Simulation summary

Calculations on ε-dititanium nitride (No. 136) (biaxial ε_∥ = +2.4%, (100) plane) with SG4 yield a mean atomic volume of 12.4 Å^3/atom. As measured, unstrained Ti2N (P42/mnm) has a volume of 12.37 Å³/atom (diffraction). Calculations on sodium bismuth disulfide (NaBiS2) (No. 166) (initial structure: R-3m) with DFT (PBEsol) yield a mean atomic volume of 23.4 Å^3/atom. With PET-OMat-S (machine-learned potential), we obtain for AgNiAs (No. 216) a mean atomic volume of 16.8 Å^3/atom. With PET-MAD-S 1.6 (machine-learned potential), we obtain for Pb3SSe2 (No. 164) (biaxial ε_∥ = +0.75%, (0001) plane) a mean atomic volume of 28.8 Å^3/atom.